cesium calcium fluoride Cs₄CaF₆ [R3̄c] by r2SCAN+rVV10 -> formation enthalpy -3.30 eV/atom
lanthanum bismuth oxide La₃BiO₆ [P2₁/m] by HSE06 -> formation enthalpy -2.95 eV/atom
barium manganese oxide BaMn₂O₃ [Immm] by r2SCAN -> formation enthalpy -2.24 eV/atom
scandium vanadium oxide Sc₇V₉O₂₄ [P1] by r2SCAN+U+rVV10 -> formation enthalpy -3.13 eV/atom
Ti₃CBi [Cmcm] by r2SCAN+rVV10 -> formation enthalpy -0.61 eV/atom
YBO₃ [Pnma] by r2SCAN -> formation enthalpy -3.33 eV/atom
HfMoN2 [Pnma] by r2SCAN -> formation enthalpy -1.28 eV/atom
rock salt ThN by r2SCAN -> formation enthalpy -1.73 eV/atom [expt.: formation enthalpy -379 kJ/mol (298.15 K, derived from the decomposition pressure of Th3N4)]
zinc nickel manganese oxide Zn₃Ni₂Mn₄O₁₂ [C2/c] by r2SCAN+U -> formation enthalpy -1.79 eV/atom
barium silver indium oxide Ba₂AgInO₄ [P4/mmm] by r2SCAN -> formation enthalpy -2.06 eV/atom
yttrium zirconium titanium oxide Y₁₇Zr₆TiO₃₆ [P1] by r2SCAN -> formation enthalpy -3.66 eV/atom
yttrium germanide YGe₃ [Cmcm] by r2SCAN -> formation enthalpy -0.47 eV/atom
yttrium tantalum carbide YTa₃C₄ [R3̄m] by r2SCAN -> formation enthalpy -0.67 eV/atom
iridium germanide Ir₄Ge [Cmmm] by r2SCAN -> formation enthalpy 0.16 eV/atom
Ga₅As₃Te₃ [Cm] by HSE06 -> formation enthalpy -0.41 eV/atom
cesium tungsten oxide CsW₂O₆ [Fd3̄m] by PBEsol -> formation enthalpy -2.23 eV/atom